At the LDA level, SrCaHf2O6 [I-42m] (-3.6% biaxial strain in the (001) plane) shows a volume of 12.1 Å³ per atom. At the LDA level, ZrTa3Si4 [Pmm2] (at 12 GPa) shows a volume of 14.8 Å³ per atom. At the PBE level, orthorhombic CaBr2 (+0.5% uniaxial strain along [010]) shows a volume of 33.7 Å³ per atom. Measurements on unstrained CaBr2 (Pnnm) find a volume of 32.74 Å³/atom (diffraction). At the r2SCAN level, MgTiO3 [C2/m, monoclinic] (+3% biaxial strain in the (001) plane) shows a volume of 10.8 Å³ per atom. As measured, unstrained MgTiO3 (R-3) has a volume of 10.25 Å³/atom (diffraction). At the SevenNet-0 (machine-learned potential) level, double perovskite Ba2NiMoO6 (remark: not the ground state) shows a volume of 13.7 Å³ per atom. As measured, it has a volume of 13.03 Å³/atom (diffraction). At the PET-MAD-S 1.6 (machine-learned potential) level, KPb2PCl2 [P-6m2, hexagonal] (at 4 GPa) shows a volume of 26.2 Å³ per atom. According to MACE-MPA-0 (machine-learned potential), GaCrO3 [R3c, rhombohedral] has a volume of 10.2 Å³ per atom. At the PBE level, Cs2TlGaF6 [Fm-3m, cubic] shows a volume of 20.4 Å³ per atom. According to BLYP+D3, B3AsSb2 [P3m1, trigonal] has a volume of 17.6 Å³ per atom. At the CHGNet 0.3.0+D3(BJ) (machine-learned potential) level, ordered W0.75Mo0.25Se2 [Pmm2, orthorhombic] shows a volume of 20.0 Å³ per atom. At the rVV10 level, Pb5C4Ge [R3m, rhombohedral] shows a volume of 22.2 Å³ per atom. At the PBEsol level, Ta2Ru2PtCo3 [C2/m, monoclinic] shows a volume of 13.2 Å³ per atom. At the PBEsol level, B2 NiGa [Pm-3m] shows a volume of 12.0 Å³ per atom. Measurements on NiGa (Pm-3m) find a volume of 12.09 Å³/atom (diffraction). At the PBE level, TiTaRuCu [F-43m, cubic] shows a volume of 15.2 Å³ per atom. At the AM05 level, GePbCSn [Pmm2, orthorhombic] shows a volume of 23.5 Å³ per atom. At the GFN1-xTB (tight binding) level, ordered Sn0.1Si0.4Ge0.5 [I-4, tetragonal] (+2% uniaxial strain along [100]) shows a volume of 24.0 Å³ per atom. At the PBEsol level, Fe5Co4Ni [Cmmm, orthorhombic] (+2.4% biaxial strain in the (001) plane) shows a volume of 11.1 Å³ per atom. At the PBE level, SrPbZr2O6 [Pmm2, orthorhombic] (+0.8% biaxial strain in the (010) plane) shows a volume of 14.9 Å³ per atom. At the r2SCAN level, TiO2 [P3121, trigonal] shows a volume of 19.7 Å³ per atom. When TiO2 (P42/mnm) is measured, the volume is 10.41 Å³/atom (diffraction). At the PBEsol level, Ni2NBr [P3m1, trigonal] shows a volume of 13.8 Å³ per atom. According to SevenNet-l3i5 (machine-learned potential), MgCo6Si6 [P6/mmm, hexagonal] has a volume of 12.0 Å³ per atom. According to PBEsol, ordered Si0.25Ge1.75Mo [Pm, monoclinic] (+0.5% biaxial strain in the (001) plane) has a volume of 15.4 Å³ per atom. According to SevenNet-0 (machine-learned potential), ordered Rb0.8Li0.2F [R-3m, rhombohedral] has a volume of 20.3 Å³ per atom. According to PET-OMat-S+D3(BJ) (machine-learned potential), Li5PH2 [P4/mmm, tetragonal] has a volume of 12.3 Å³ per atom.